Computed values

Calculations on alpha-quartz GeO2 ((10-10) in-plane biaxial strain of -1%) with rigid-ion Morse (force field) yield a mean atomic volume of 16.3 A^3/atom. Experimentally, unstrained GeO2 (P3121) has a volume of 13.54 Å³/atom (298 K, diffraction).
Calculations on TiCrC2 in #166 (+3% axial strain in the [11-20] direction) with PBE (remark: doubtful) yield a mean atomic volume of 9.3 A^3/atom.
Calculations on NiPt in #166 (ferromagnetically ordered) with PBE yield a mean atomic volume of 13.6 A^3/atom.
With PET-OMAD-S (machine-learned potential), we obtain for SeMoO6 in P4/mmm (at 2.5 GPa) a mean atomic volume of 12.6 A^3/atom.
With MACE-MPA-0 (machine-learned potential), we obtain for TaRu2Ag in #225 (at a pressure of 15 GPa) a mean atomic volume of 14.8 A^3/atom.
Calculations on In2AlGaO6 in #146 ((0001) in-plane biaxial strain of -3%) with SevenNet-0 (machine-learned potential) yield a mean atomic volume of 10.7 A^3/atom.
Calculations on GeTi2C2Sn in P3m1 with PBE yield a mean atomic volume of 17.0 A^3/atom.
With PBEsol, we obtain for Fe in #225 ((001) in-plane biaxial strain of +1.6%) (remark: doubtful) a mean atomic volume of 10.0 A^3/atom. Experiment gives unstrained Fe (Im-3m) a volume of 11.84 Å³/atom (diffraction).
Calculations on Zn2SeTe in #156 with PBE yield a mean atomic volume of 26.6 A^3/atom.
With PBEsol, we obtain for K4PtNi in #166 a mean atomic volume of 35.9 A^3/atom.
With MACE-MPA-0 (machine-learned potential), we obtain for Cd4HgS2Te3 in #8 a mean atomic volume of 32.3 A^3/atom.
With PET-MAD-S 1.6+D3(BJ) (machine-learned potential), we obtain for LiGaSTe in #160 a mean atomic volume of 24.5 A^3/atom.
Calculations on Hf3TiVN5 in #44 (+1% axial strain in the [010] direction) with PET-MAD-S 1.6 (machine-learned potential) yield a mean atomic volume of 10.8 A^3/atom.
With SevenNet-l3i5 (machine-learned potential), we obtain for paraelectric LiTaO3 (-0.75% axial strain in the [1-100] direction) a mean atomic volume of 11.0 A^3/atom. In experiments on unstrained LiTaO3 (R3c), the volume is 10.56 Å³/atom (diffraction).
Calculations on Ag4ClI3 in #156 with PET-MAD-S 1.6+D3(BJ) (machine-learned potential) yield a mean atomic volume of 30.1 A^3/atom.
Calculations on rock-salt GeS in #225 with PBEsol yield a mean atomic volume of 19.0 A^3/atom. In experiments on GeS (Pnma), the volume is 20.48 Å³/atom (diffraction).